crystal  symmetry  system  functional  remark  result  experiment
W-Ti compound W$_2$Ti  #63  -  hybrid DFT (HSE06)  -  volume 15.8 Å³/atom  -
Cu-Ag-Zn compound Cu$_3$AgZn  #15  -  PET-OMat-S (machine-learned potential)  -  enthalpy of formation 0.01 eV atom⁻¹  -
Fr$_9$SbP$_2$  #71  -  DFT (r2SCAN)  doubtful  hole effective mass m$_h$* harmonically averaged over directions 0.982 m0  -
ZnSnBi2  Pmmn  -  DFT (PBEsol)  -  volume 26.5 Å³/atom  -
Ga$_3$Al$_4$As$_4$Sb$_3$  #160  -  DFT (r2SCAN)  -  enthalpy of formation -0.40 eV atom⁻¹  -
Ge$_2$Bi$_2$Se$_5$  #8  -  HSE12  -  calculated band gap E$_g$ 0.77 eV  -
titanium chloride (TiCl$_2$)  #42  under biaxial strain of +1% in the (010) plane  r2SCAN+rVV10  -  volume 19.6 Å³/atom  -
body-centered cubic Mo  -  -  SG4  -  electronic DOS in a window of about ±0.2 eV centered on the Fermi energy 0.608 states/eV per atom; average Fermi velocity 8.016 10⁵ m/s  -
Li  #139  -  DFT (PBEsol)  doubtful  volume 20.0 Å³/atom  Li (Im-3m): volume 21.63 Å³/atom (293 K, diffraction)
Pd$_4$Te$_3$SeBr$_8$  #8  -  HSE06+D3(BJ)  doubtful: it includes the strain energy of another functional's geometry  enthalpy of formation -0.53 eV atom⁻¹  -
SrCaRh2O6  C2/m  -  DFT (r2SCAN)  -  bulk modulus B$_0$ 169 GPa  -
tungsten arsenide (WAs)  #109  lattice fixed to that of WP  hybrid DFT (HSE06)  -  electronic DOS in a window of about ±0.2 eV centered on the Fermi energy 0.406 states/eV per atom; average Fermi velocity 5.712 10⁵ m/s  -